Calculated properties

r2SCAN gives rock-salt indium(III) arsenide [Fm-3m] a net magnetic moment μ of 0.00 Bohr magnetons per atom.

r2SCAN+rVV10 predicts that In$_2$SnSe(110) surface [I-42d] has a surface energy of 0.49 J/m2.

r2SCAN+U predicts that MgNi$_2$O$_4$ [Cccm] has a formation enthalpy of -1.59 eV atom⁻¹.

r2SCAN gives Co2Si-type distrontium germanide(011) surface a surface energy of 0.63 J/m2.

r2SCAN+rVV10 predicts that β-silicon carbide has a mass per unit volume of 3.23 g/cm^3, an energy above the lowest-energy combination of other phases of -324 meV atom⁻¹ and an energy of cohesion of 6.59 eV atom⁻¹. Measurements on SiC (F-43m) find a density of 3.21 g/cm³ (3C) and a cohesive energy of 6.48 eV per atom (with the zero-point energy taken out).

GW (G₀W₀@r2SCAN) gives LiTiO$_2$F [C2/m] a calculated band gap E$_g$ of 6.05 eV.

HSE06 predicts that cupric fluoride [Pnnm] has a calculated band gap E$_g$ of 4.16 eV.

HSE06 gives BeHfO$_3$ [Pnma] a calculated min. direct gap of 6.57 eV.

r2SCAN gives Ag12Re4O16Te3Se [R3] a formation enthalpy of -0.94 eV atom⁻¹.

HSE06 predicts that Ca$_3$PdSnO$_6$ [C2/c] has a calculated band gap E$_g$ of 3.62 eV.

r2SCAN+rVV10 predicts that Ca$_3$MgSnTe$_5$ [P6$_3$mc] has a calculated band gap E$_g$ of 1.20 eV.

r2SCAN+rVV10 predicts that NaBiTeS [P4/nmm] has a mass per unit volume of 5.39 g/cm^3, an energy above the lowest-energy combination of other phases of 158 meV atom⁻¹ and an energy of cohesion of 2.93 eV atom⁻¹.

r2SCAN gives Sc6Hf6Ti4C11 [R-3m] a net magnetic moment μ of 0.00 Bohr magnetons per atom.

r2SCAN gives orthorhombic dinickel silicide(013) surface (spin-restricted) a surface energy of 1.92 J/m2.

r2SCAN predicts that Na$_2$B$_5$C$_2$N$_3$ [C2] has a formation enthalpy of -0.80 eV atom⁻¹.

HSE06 gives GaPO4 [P2/c] (carriers: electrons) a smallest HSE06 direct gap between the first and second conduction bands near the band edge (up to 5 eV) of 1.27 eV.

r2SCAN gives Cd$_4$Ta$_2$O$_9$(310) surface [Cc] a surface energy of 1.02 J/m2.

r2SCAN+rVV10 predicts that La$_3$InO$_6$ [Cmc2$_1$] has a bulk modulus of 123 GPa.

r2SCAN predicts that Rb$_2$Zr$_{21}$O$_6$N$_{18}$ [P-62m] has a V/N of 13.1 Å^3/atom.

r2SCAN gives Cu3Se8 [R-3] a bulk modulus of 52 GPa.

r2SCAN predicts that Sr$_5$GaO$_2$ [Cmmm] has a calculated band gap E$_g$ of 0.00 eV.

r2SCAN predicts that Ti$_4$Be$_2$C$_5$ [P-3m1] has a mass per unit volume of 4.41 g/cm^3, an energy above the lowest-energy combination of other phases of 4 meV atom⁻¹, an energy of cohesion of 6.64 eV atom⁻¹ and a Fermi-level density of states of 0.11 per eV per atom.

HSEsol predicts that Ca$_4$CdO$_5$ [I4/m] has a formation enthalpy of -2.71 eV atom⁻¹.

r2SCAN+rVV10 gives Hf$_3$Zr$_3$O$_{10}$Se$_2$ [Pc] a V/N of 12.7 Å^3/atom.